Calculated properties

* monoclinic MgZn₂Se₂Te (Cm): PBEsol unit cell dimension a 13.75 Å, unit-cell edge length b 4.163 Å, c-axis length 5.901 Å, ρ_calc 4.785 g cm⁻³, avg. NN distance rNN 2.492 Å, mean interatomic distance between zinc and its 4 nearest neighbouring atoms 2.517 Å
* Ga4PAsSb2 (R3m), at 1.5 GPa: r2SCAN unit cell dimension a 4.106 Å, c-axis length 40.35 Å, ρ_calc 5.314 g cm⁻³, avg. NN distance rNN 2.455 Å, shortest bond length from Sb to its first coordination sphere 2.563 Å, largest Sb–ligand distance in the first coordination shell 2.633 Å
* GaAl2Sb3 (I-4m2), at 1.5 GPa: r2SCAN unit cell dimension a 4.329 Å, c-axis length 18.31 Å, ρ_calc 4.733 g cm⁻³, avg. NN distance rNN 2.646 Å, shortest bond length from Sb to its first coordination sphere 2.641 Å, largest Sb–ligand distance in the first coordination shell 2.653 Å
* tetragonal Zn₂SnGeP₄ (I4̄): r2SCAN unit cell dimension a 5.548 Å, c-axis length 11.04 Å, ρ_calc 4.360 g cm⁻³, avg. NN distance rNN 2.372 Å
* rhombohedral Ba₂BiTaO₆: r2SCAN unit cell dimension a 6.094 Å, c-axis length 14.72 Å, ρ_calc 8.005 g cm⁻³, avg. NN distance rNN 2.177 Å, shortest bond length from O to its first coordination sphere 1.995 Å, largest O–ligand distance in the first coordination shell 1.995 Å
* monoclinic ordered LaAl₀.₂₅Ga₀.₇₅ (Cm), +2% isotropic strain within the (001) plane: r2SCAN unit cell dimension a 9.439 Å, unit-cell edge length b 8.707 Å, c-axis length 6.152 Å, ρ_calc 5.640 g cm⁻³, avg. NN distance rNN 2.974 Å, shortest bond length from Ga to its first coordination sphere 2.651 Å
* ScAlN2 (P-4m2), at 4.5 GPa: PBEsol unit cell dimension a 3.226 Å, c-axis length 4.613 Å, ρ_calc 3.458 g cm⁻³, avg. NN distance rNN 1.950 Å, shortest bond length from Al to its first coordination sphere 1.915 Å, largest Al–ligand distance in the first coordination shell 1.915 Å
* monoclinic potassium trifluorostannate(II) (P2₁/m): r2SCAN unit cell dimension a 4.311 Å, unit-cell edge length b 5.903 Å, ρ_calc 3.622 g cm⁻³, avg. NN distance rNN 2.198 Å, β angle of the conventional unit cell 90.21 °, mean interatomic distance between tin and its 4 nearest neighbouring atoms 2.130 Å
* rhombohedral LiLaTe₂ (R3̄m): r2SCAN unit cell dimension a 4.567 Å, c-axis length 21.33 Å, ρ_calc 5.185 g cm⁻³, avg. NN distance rNN 3.158 Å
* cubic ScCu₄Cd (F4̄3m): r2SCAN unit cell dimension a 6.992 Å, ρ_calc 7.997 g cm⁻³, avg. NN distance rNN 2.611 Å, shortest bond length from Cu to its first coordination sphere 2.467 Å, largest Cu–ligand distance in the first coordination shell 2.477 Å
* rhombohedral niobium(IV) sulfide (R3̄m), -1% isotropic strain within the (0001) plane: r2SCAN+D3(BJ) unit cell dimension a 3.336 Å, c-axis length 18.18 Å, ρ_calc 4.464 g cm⁻³, avg. NN distance rNN 2.467 Å, shortest bond length from Nb to its first coordination sphere 2.467 Å, largest Nb–ligand distance in the first coordination shell 2.467 Å; vs observed: unstrained NbS2 (rhombohedral, R3m): density 4.4 g/cm³ (298 K)
* triclinic InAsSSe₃ (P1): PBEsol unit cell dimension a 5.745 Å, unit-cell edge length b 5.791 Å, c-axis length 6.286 Å, ρ_calc 4.683 g cm⁻³, avg. NN distance rNN 2.329 Å
* cubic VIrSb (F4̄3m), at 2.5 gigapascals: r2SCAN unit cell dimension a 6.047 Å, ρ_calc 10.96 g cm⁻³, avg. NN distance rNN 2.619 Å, average distance from the Ir site to its 8 nearest neighbors 2.619 Å
* orthorhombic Ga₂BP₃ (Cmc2₁), ε_[010] = -0.75%, uniaxial: r2SCAN unit cell dimension a 10.91 Å, unit-cell edge length b 6.232 Å, c-axis length 5.955 Å, ρ_calc 3.990 g cm⁻³, avg. NN distance rNN 2.104 Å, shortest bond length from P to its first coordination sphere 1.982 Å
* TaRuIrCo (Pmmm): r2SCAN unit cell dimension a 3.764 Å, unit-cell edge length b 3.796 Å, c-axis length 3.850 Å, ρ_calc 16.10 g cm⁻³, avg. NN distance rNN 2.673 Å
* monoclinic Sn₂ZrF₈ (C2/m), +1.2% isotropic strain within the (001) plane: rVV10 unit cell dimension a 10.50 Å, unit-cell edge length b 7.793 Å, c-axis length 4.906 Å, ρ_calc 4.201 g cm⁻³, avg. NN distance rNN 2.106 Å, shortest bond length from Sn to its first coordination sphere 2.223 Å
* tetragonal CaTe₂ (I4/mcm): r2SCAN unit cell dimension a 6.894 Å, c-axis length 7.991 Å, ρ_calc 5.164 g cm⁻³, avg. NN distance rNN 2.970 Å
* orthorhombic Al₂Te₅ (Cmc2₁), +2% isotropic strain within the (001) plane: HSE06+D3 unit cell dimension a 4.226 Å, unit-cell edge length b 16.36 Å, c-axis length 13.77 Å, ρ_calc 4.826 g cm⁻³, avg. NN distance rNN 2.657 Å, shortest bond length from Te to its first coordination sphere 2.566 Å
* CdZn4Se4Te (R3m), +0.8% biaxial strain in the (11-20) plane: r2SCAN unit cell dimension a 4.132 Å, c-axis length 51.53 Å, ρ_calc 5.382 g cm⁻³, avg. NN distance rNN 2.507 Å, shortest bond length from Te to its first coordination sphere 2.643 Å, largest Te–ligand distance in the first coordination shell 2.746 Å
* P (P2/m), +0.5% uniaxial strain along [010]: r2SCAN+D3(BJ) unit cell dimension a 4.469 Å, unit-cell edge length b 3.304 Å, c-axis length 5.565 Å, ρ_calc 2.580 g cm⁻³, avg. NN distance rNN 2.212 Å, shortest bond length from P to its first coordination sphere 2.212 Å; vs observed: unstrained P (cubic P4, I-43m): density 1820 kg/m³ (298 K)
* monoclinic Ga₂AlTe₃ (C2/m): r2SCAN+D3(BJ) unit cell dimension a 17.78 Å, unit-cell edge length b 4.091 Å, c-axis length 10.64 Å, ρ_calc 4.923 g cm⁻³, avg. NN distance rNN 2.552 Å, β angle of the conventional unit cell 106.6 °
* rhombohedral ordered In₀.₅Al₀.₅N (R3̄m): r2SCAN unit cell dimension a 3.076 Å, c-axis length 15.29 Å, ρ_calc 6.753 g cm⁻³, avg. NN distance rNN 2.140 Å, shortest bond length from Al to its first coordination sphere 2.091 Å, largest Al–ligand distance in the first coordination shell 2.091 Å
* tetragonal Co₄Rh (I4/m): r2SCAN unit cell dimension a 5.704 Å, c-axis length 3.581 Å, ρ_calc 9.653 g cm⁻³, avg. NN distance rNN 2.505 Å, mean interatomic distance between rhodium and its 12 nearest neighbouring atoms 2.554 Å
* Ruddlesden–Popper Sr₄Ti₃O₁₀, -1% isotropic strain within the (001) plane: r2SCAN unit cell dimension a 3.866 Å, c-axis length 28.33 Å, ρ_calc 5.130 g cm⁻³, avg. NN distance rNN 2.100 Å, shortest bond length from Ti to its first coordination sphere 1.933 Å, largest Ti–ligand distance in the first coordination shell 2.000 Å; vs observed: unstrained Sr4Ti3O10 (Ruddlesden-Popper, I4/mmm): a = 3.9, c = 28.1 Å
* rhombohedral graphite (carbon) (R3̄m), -3.6% isotropic strain within the (0001) plane: r2SCAN+rVV10 unit cell dimension a 2.369 Å, c-axis length 9.904 Å, ρ_calc 2.486 g cm⁻³, avg. NN distance rNN 1.368 Å, shortest bond length from C to its first coordination sphere 1.368 Å, largest C–ligand distance in the first coordination shell 1.368 Å; vs observed: unstrained C (3-layer polytype, R-3m): a = 2.456, c = 10.044 Å (powder, X-ray diffraction); unstrained C (graphite, P63/mmc): density 2.22 g/cm³ (293 K)
* tetragonal HfNb₂Mo (P4/mmm): r2SCAN unit cell dimension a 3.247 Å, c-axis length 6.953 Å, ρ_calc 10.43 g cm⁻³, avg. NN distance rNN 2.826 Å, shortest bond length from Nb to its first coordination sphere 2.769 Å, largest Nb–ligand distance in the first coordination shell 3.247 Å
* tetragonal Ca₂RhN₂ (I4/mmm): r2SCAN unit cell dimension a 3.582 Å, c-axis length 12.31 Å, ρ_calc 4.437 g cm⁻³, avg. NN distance rNN 2.091 Å
* α-vanadia, -1.5% isotropic strain within the (100) plane: r2SCAN unit cell dimension a 3.573 Å, unit-cell edge length b 11.35 Å, c-axis length 4.311 Å, ρ_calc 3.457 g cm⁻³, avg. NN distance rNN 1.688 Å, shortest bond length from O to its first coordination sphere 1.573 Å; vs observed: V2O5 (Pmmn): a = 11.51, c = 4.37 Å (single crystal, on the paper's own axes); unstrained V2O5 (Pmmn): density 3.4 g/cm³ (given as relative density)
* trigonal Au₂Zn₃ (P3̄m1): r2SCAN unit cell dimension a 4.302 Å, c-axis length 5.359 Å, ρ_calc 11.41 g cm⁻³, avg. NN distance rNN 2.568 Å
* rhombohedral CdZnSeTe (R3m), -0.8% isotropic strain within the (101̄0) plane: r2SCAN unit cell dimension a 4.347 Å, c-axis length 21.02 Å, ρ_calc 5.609 g cm⁻³, avg. NN distance rNN 2.544 Å, shortest bond length from Se to its first coordination sphere 2.441 Å, largest Se–ligand distance in the first coordination shell 2.655 Å
* rock-salt cadmium(II) sulfide: r2SCAN unit cell dimension a 5.453 Å, ρ_calc 5.917 g cm⁻³, avg. NN distance rNN 2.727 Å, mean interatomic distance between cadmium and its 6 nearest neighbouring atoms 2.727 Å; vs observed: a = 5.464 Å (powder); CdS (greenockite, hexagonal, P63mc): density 4.82 g/cm³
* cubic dimagnesium silicate (Fd3̄m), ε_[111] = -3%, uniaxial: r2SCAN unit cell dimension a 8.009 Å, ρ_calc 3.641 g cm⁻³, avg. NN distance rNN 1.766 Å, shortest bond length from Si to its first coordination sphere 1.653 Å, largest Si–ligand distance in the first coordination shell 1.661 Å, mean transverse normal strain 0.681 %; vs observed: unstrained Mg2SiO4 (ringwoodite (γ), Fd-3m): a = 8.069 Å (single crystal, hydrous, 0.74 wt% H2O), density 3.559 g/cm³ (single crystal)